DFT results

DFT (PBEsol) predicts that the neutral V_Zn defect in pyrite-type ZnSe2 [Pa-3] (Zn-rich case, periodic cell with 24 atoms) has a formation enthalpy of 1.84 eV.
DFT (PBE) gives MgSiN2 [P3m1] an atomic volume of 11.1 A^3/atom.
DFT-LDA predicts that the S_N defect (next to 3 Ga and 1 In) in rhombohedral In2GaAl2N5 [R3m] (1 out of 15) (remark: doubtful: it includes the strain energy of another functional's geometry) has a substitution energy E_sub of 1.23 eV.
DFT (PBE) predicts that the (11-20) surface of trigonal TaNbC [P3m1] (d_slab = 6.2 Å) has a workfunction of 2.95 eV.
MACE-MPA-0+D3(BJ) (machine-learned potential) predicts that a neutral Ga vacancy in β-GaSe [P63/mmc] (32-atom cell, Se-rich) has a formation enthalpy of 1.26 eV.
SevenNet-l3i5 (machine-learned potential) predicts that the (100) surface of orthorhombic CrCS [Pmn2_1] (d_slab = 4.3 Å) has a surface energy per unit area of 0.81 J m-2.
PBE+D4 predicts that the Br_I defect in B2 KI (1 out of 16) (remark: doubtful: it includes the strain energy of another functional's geometry) has a substitution energy E_sub of -0.33 eV.
DFT (PBE) gives the (11-20) surface of rhombohedral In3Ga2PAs4 [R3m] (d_slab = 8.4 Å) a mean nearest-neighbour (NN) spacing of 2.522 Å, a slab thickness d between the centres of the outermost atoms of 7.161 Å and a shortest interatomic contact of 2.466 Å.
r2SCAN meta-GGA predicts that tetragonal WSiC2 [P-4m2] has an electronic density of states near the Fermi level (within about 0.4 eV) of 0.605 states/eV per atom.
DFT-LDA gives the (001) surface of cubic ReSTe [F-43m] (d_slab = 15.1 Å) (remark: doubtful: it includes the strain energy of another functional's geometry) a surface energy per unit area of 0.82 J m-2.
DFT (PBEsol) gives rhombohedral Mg2Pt3O8 [R-3m] a lattice constant a of 6.029 Å, a c lattice constant of 14.51 Å, a calculated density of 8.308 g/cm3, a mean nearest-neighbour (NN) spacing of 2.034 Å and a shortest interatomic contact of 2.003 Å.
PET-OMat-S (machine-learned potential) predicts that A15 Mo3Pt [Pm-3n] has a polycrystalline P-wave velocity of 5.215 km s⁻¹, a v_t (polycrystal) of 2.432 km s⁻¹ and an elastic Debye temperature θ_D of 325.9 K.
DFT (PBEsol) predicts that the (11-20) surface of trigonal TiGeCSi [P3m1] (d_slab = 5.4 Å) has a surface energy per unit area of 1.31 J m-2.
PET-OMat-S (machine-learned potential) gives the (001) surface of orthorhombic NiGe [Pnma] (8.6 Å film) a surface energy per unit area of 1.24 J m-2.
DFT (PBE) gives a film, in (001) orientation, of HfC (thickness: approx. 9 Å) an electronic density of states near the Fermi level (within about 0.2 eV) of 0.153 states/eV per atom.
SevenNet-l3i5 (machine-learned potential) gives tetragonal Hg2ZnCdTe4 [I-42m] an incompressibility of 36 GPa.
DFT-LDA gives an ultrathin sheet of NbWTe3S a mean nearest-neighbour (NN) spacing of 2.570 Å, a separation of the outermost nuclei along the surface normal of 3.885 Å, a lattice constant a of 3.329 Å, a b-axis lattice constant of 5.987 Å, a mean nearest-neighbour (NN) distance of sulfur for a coordination number of 3 of 2.393 Å and a mean nearest-neighbour (NN) distance of tellurium for a coordination number of 3 of 2.756 Å.
DFT (PBEsol) gives the Mo_Ta defect in orthorhombic TaVO5 [Pnma] (1 out of 4) (remark: doubtful) a total spin magnetic moment of the cell of 0.279 Bohr magnetons and a largest single-site spin moment (m_max) of 0.122 Bohr magnetons.
BLYP gives an ultrathin sheet of HfZrV2S8 a net spin moment of 0.17 μ_B/atom.
Experimentally, GaAlO3 (alloy, R-3c) has a band gap of 6.45 eV (film, XPS energy-loss onset). PBE0@PBE predicts that the (11-20) surface of GaAlO3 [R-3] (7.4 Å film) has a calculated band gap E_g of 4.69 eV.
HSE06@PBE gives an ultrathin sheet of monoclinic AlNbAs2Br2 [Pm] (1-layer) a calculated band gap E_g of 1.05 eV.
PET-OMat-S (machine-learned potential) predicts that C substituting for N in GaAlNAs [Pmm2] (1 in 8) has a substitution energy E_sub of 1.76 eV.
PBE+D3(BJ) predicts that a neutral Al vacancy (next to 1 Al and 3 Se) in Al2SeS [R3m] (28-atom cell) has an average outward displacement of the defect's nearest neighbors of -0.695 Å and a maximum host-atom displacement of 1.125 Å.
r²SCAN+D3(BJ) gives Sb substituting for Mo in WMoS4 [P-6m2] (1 in 4) a largest single-site spin moment (m_max) of 0.218 Bohr magnetons.
DFT-LDA predicts that the (100) surface of tetragonal CaMnFeAs2 [I-4m2] (d_slab = 3.8 Å) has an electronic density of states near the Fermi level (within about 0.2 eV) of 0.744 states/eV per atom, a spin polarization near the Fermi level of -53.38 % and a largest single-site spin moment (m_max) of 3.106 Bohr magnetons.
DFT (PBE) gives hexagonal BaHfNi4Al6 [P6/mmm] an electronic density of states near the Fermi level (within about 0.4 eV) of 0.590 states/eV per atom.
DFT (PBE) predicts that the (111) surface of Ni (d_slab = 8.1 Å) has a mean nearest-neighbour (NN) spacing of 2.467 Å, a slab thickness d between the centres of the outermost atoms of 6.036 Å and a shortest interatomic contact of 2.467 Å.
DFT (PBE) gives the B_C defect (site 2 of 5) in rhombohedral Hf2NbTi2C5 [R3m] (doped with 20% boron) a lattice constant a of 3.186 Å, a c lattice constant of 39.59 Å, a mean dopant–neighbour distance over the 6 closest atoms of 2.336 Å and an atomic volume change ΔΩ/Ω_0 of 2.226 %.
In the lab, the (110) surface of ZnSe (F-43m) shows an electron affinity of 4.12 eV ((110) face, photoemission ionisation energy minus band gap). HSE06 hybrid DFT predicts that the (110) surface of zinc-blende ZnSe [F-43m] (7.9 Å film) has an electron affinity χ of 3.12 eV.
DFT (PBEsol) gives the Bi_Ge defect in beta-Ge3N4 [P6_3/m] (1 out of 12) (remark: doubtful) a total spin magnetic moment of the cell of 0.499 Bohr magnetons and a largest single-site spin moment (m_max) of 0.088 Bohr magnetons.
DFT (PBEsol) predicts that the neutral Si_i defect in triclinic Al8C3Si3 [P1] (periodic cell with 28 atoms) has an electronic density of states near the Fermi level (within about 0.4 eV) of 0.246 states/eV per atom.
PET-OMat-S (machine-learned potential) gives the (11-20) surface of rhombohedral SiC3 [R3m] (d_slab = 5.6 Å) a surface energy per unit area of 1.15 J m-2.